First-principles data

| crystal | space group | case | theory | remark | result | measured |
|---|---|---|---|---|---|---|
| Ta₁₁W | Cmmm | - | DFT-r2SCAN | - | a-axis lattice constant 4.660 angstrom; unit cell dimension b 13.98 angstrom; unit cell dimension c 6.591 angstrom; volumetric mass density 16.81 g/cc; mean distance to the closest neighbouring atom 2.830 angstrom; d_min(W–first shell) 2.810 angstrom | - |
| Ta3Ti2W3 | Immm | -1.6% uniaxial strain along [001] | DFT-r2SCAN | - | a-axis lattice constant 3.253 angstrom; unit cell dimension b 4.560 angstrom; unit cell dimension c 18.08 angstrom; volumetric mass density 14.74 g/cc; mean distance to the closest neighbouring atom 2.722 angstrom; d_min(W–first shell) 2.663 angstrom | - |
| Ag₄CuIn₃ | P2/m | - | DFT-PBEsol | - | a-axis lattice constant 4.855 angstrom; unit cell dimension b 3.190 angstrom; unit cell dimension c 9.404 angstrom; volumetric mass density 9.602 g/cc; mean distance to the closest neighbouring atom 2.782 angstrom; conventional unit cell angle β 94.75 ° | - |
| C₃H₃BrN₂O₃ | P2₁/m | - | HSE06+D3 | - | a-axis lattice constant 6.839 angstrom; unit cell dimension c 7.035 angstrom; volumetric mass density 2.201 g/cc; mean distance to the closest neighbouring atom 1.270 angstrom; conventional unit cell angle β 106.7 ° | - |
| Ti2GaC | R3m | - | DFT-r2SCAN | - | a-axis lattice constant 3.059 angstrom; unit cell dimension c 20.19 angstrom; volumetric mass density 5.404 g/cc; mean distance to the closest neighbouring atom 2.284 angstrom | - |
| PbGe₃SSe₃ | Cm | -0.75% uniaxial strain along [010] | DFT-HSE06 | - | a-axis lattice constant 14.49 angstrom; unit cell dimension b 3.948 angstrom; unit cell dimension c 6.944 angstrom; volumetric mass density 5.884 g/cc; mean distance to the closest neighbouring atom 2.631 angstrom; d_min(Se–first shell) 2.563 angstrom | - |
| Ge₇Si | P4̄m2 | - | DFT-r2SCAN | - | a-axis lattice constant 3.994 angstrom; unit cell dimension c 11.25 angstrom; volumetric mass density 4.963 g/cc; mean distance to the closest neighbouring atom 2.437 angstrom | - |
| SrNbNO₂ | Ima2 | at 15 GPa | DFT-HSE06 | - | a-axis lattice constant 7.852 angstrom; unit cell dimension b 5.584 angstrom; unit cell dimension c 5.591 angstrom; volumetric mass density 6.138 g/cc; mean distance to the closest neighbouring atom 2.018 angstrom; d_min(O–first shell) 1.953 angstrom | - |
| Ba₂AgLiTe₂F₂ | P4̄m2 | - | DFT-r2SCAN | - | a-axis lattice constant 4.537 angstrom; unit cell dimension c 9.664 angstrom; volumetric mass density 5.699 g/cc; mean distance to the closest neighbouring atom 2.759 angstrom; d_min(Te–first shell) 2.847 angstrom; largest Te–ligand distance in the first coordination shell 2.847 angstrom | - |
| Cs2HfClBr5 | I4mm | - | DFT-r2SCAN | - | a-axis lattice constant 7.704 angstrom; unit cell dimension c 10.88 angstrom; volumetric mass density 4.521 g/cc; mean distance to the closest neighbouring atom 2.849 angstrom | - |
| HfTiTl₄Al₆ | Fmm2 | - | DFT-r2SCAN | - | a-axis lattice constant 8.461 angstrom; unit cell dimension b 8.463 angstrom; unit cell dimension c 13.86 angstrom; volumetric mass density 8.069 g/cc; mean distance to the closest neighbouring atom 2.775 angstrom | - |
| LaCdIn₂Al₄ | P4/mmm | +1.5% uniaxial strain along [110] | DFT-r2SCAN | - | a-axis lattice constant 4.813 angstrom; unit cell dimension c 8.057 angstrom; volumetric mass density 5.241 g/cc; mean distance to the closest neighbouring atom 2.835 angstrom; d_min(La–first shell) 3.594 angstrom; largest La–ligand distance in the first coordination shell 4.029 angstrom | - |
| Hf₂ZrCo₂Ga₆ | Pmmn | - | DFT-PBE | - | a-axis lattice constant 5.368 angstrom; unit cell dimension b 8.626 angstrom; unit cell dimension c 7.630 angstrom | - |
| Sc₂CoAs | Amm2 | -1.2% biaxial strain in the (010) plane | DFT-r2SCAN | - | a-axis lattice constant 3.838 angstrom; unit cell dimension b 3.644 angstrom; unit cell dimension c 9.802 angstrom; volumetric mass density 5.421 g/cc; mean distance to the closest neighbouring atom 2.569 angstrom; d_min(As–first shell) 2.457 angstrom | - |
| UBi₂O₆ | P3̄m1 | - | DFT-r2SCAN | - | a-axis lattice constant 3.881 angstrom; unit cell dimension c 9.581 angstrom; volumetric mass density 9.990 g/cc; mean distance to the closest neighbouring atom 2.192 angstrom | - |
| D019 Fe₃Ge | P6₃/mmc | -1.2% biaxial strain in the (0001) plane | DFT-PBEsol | - | a-axis lattice constant 4.997 angstrom; unit cell dimension c 4.178 angstrom; volumetric mass density 8.827 g/cc; mean distance to the closest neighbouring atom 2.456 angstrom; d_min(Ge–first shell) 2.499 angstrom; largest Ge–ligand distance in the first coordination shell 2.558 angstrom | unstrained Fe3Ge (P63/mmc): a = 5.169, c = 4.222 Å (diffraction) |
| MoSn₃S₆Se₂ | C2/m | - | DFT-r2SCAN | - | a-axis lattice constant 12.77 angstrom; unit cell dimension b 7.537 angstrom; unit cell dimension c 7.313 angstrom; volumetric mass density 4.612 g/cc; mean distance to the closest neighbouring atom 2.521 angstrom; conventional unit cell angle β 124.8 ° | - |
| cubic GeTe | - | at 8 GPa | DFT-r2SCAN | - | a-axis lattice constant 5.739 angstrom; volumetric mass density 7.036 g/cc; mean distance to the closest neighbouring atom 2.869 angstrom; d_min(Ge–first shell) 2.869 angstrom; largest Ge–ligand distance in the first coordination shell 2.869 angstrom; volume change -11.47 % | GeTe (halite, Fm-3m) at ambient pressure: density 6.14 g/cm³; GeTe (β, rock-salt, Fm-3m) at ambient pressure: a = 6.01 Å (high-temperature phase, stable above 630-700 K) |
| Ni₃Si | Pm3̄m | - | DFT-r2SCAN | - | a-axis lattice constant 3.465 angstrom; volumetric mass density 8.153 g/cc; mean distance to the closest neighbouring atom 2.450 angstrom | a = 3.5 Å (L1_2), density 7.9 g/cm³ (cubic) |
| Ni₃Fe₂VO₈ | R3̄m | - | PBE+U | - | a-axis lattice constant 5.949 angstrom; unit cell dimension c 14.58 angstrom | - |
| Au₈Bi₂Sb | C2/m | - | DFT-r2SCAN | doubtful | a-axis lattice constant 7.795 angstrom | - |
| Ba₃Mg₃In₂Ga | P6̄2m | +2% biaxial strain in the (11-20) plane | DFT-r2SCAN | - | a-axis lattice constant 8.261 angstrom; unit cell dimension c 5.189 angstrom; volumetric mass density 4.333 g/cc; mean distance to the closest neighbouring atom 3.252 angstrom; d_min(Ba–first shell) 3.421 angstrom; largest Ba–ligand distance in the first coordination shell 4.325 angstrom | - |
| TiTaNbMo6 | P312 | +1.5% biaxial strain in the (0001) plane | DFT-r2SCAN | - | a-axis lattice constant 7.854 angstrom; unit cell dimension c 2.752 angstrom; volumetric mass density 10.14 g/cc; mean distance to the closest neighbouring atom 2.743 angstrom; d_min(Mo–first shell) 2.739 angstrom; largest Mo–ligand distance in the first coordination shell 2.792 angstrom | - |
| MgAg₂SnSe₄ | I4̄2m | -0.75% biaxial strain in the (110) plane | DFT-HSE06 | - | a-axis lattice constant 5.942 angstrom; unit cell dimension c 12.40 angstrom; volumetric mass density 5.119 g/cc; mean distance to the closest neighbouring atom 2.577 angstrom; d_min(Se–first shell) 2.544 angstrom; largest Se–ligand distance in the first coordination shell 2.653 angstrom | - |